DFT results

AgAl3 [Cmmm]
functional: DFT-PBE
volume: 17 Å³ per atom

zinc-blende AlAs [F-43m]
functional: PBE+D3
volume: 23 Å³ per atom
expt.: volume = 22.67 Å³/atom (diffraction)

scandium aluminum oxide Sc3AlO6 [#146]
functional: DFT-PBEsol
volume: 11 Å³ per atom

SnCuSi2O6 [#15]
functional: SevenNet-0 (machine-learned potential)
volume: 13 Å³ per atom

C40 WAl2
functional: revTPSS
volume: 15 Å³ per atom

manganese iron oxide MnFeO3 [#161], P = 3 GPa
functional: DFT-PBE
volume: 10 Å³ per atom

ordered Mo5Ge1.5Si1.5 [#42]
functional: DFT-PBE
volume: 15 Å³ per atom

HfZrSi2O8 [#119], P = 6 GPa
functional: MACE-MPA-0 (machine-learned potential)
volume: 11 Å³ per atom

ordered Ta0.5Nb0.5C [#123]
functional: TPSS
volume: 11 Å³ per atom

mercury gallium tin oxide HgGaSn2O6 [#146]
functional: DFT-PBEsol
volume: 12 Å³ per atom

Cd5PbS5Se [P3m1], at 0.5 GPa
functional: r²SCAN+rVV10
volume: 27 Å³ per atom

Sn3SiSe8 [Immm]
functional: DFT-PBE
volume: 27 Å³ per atom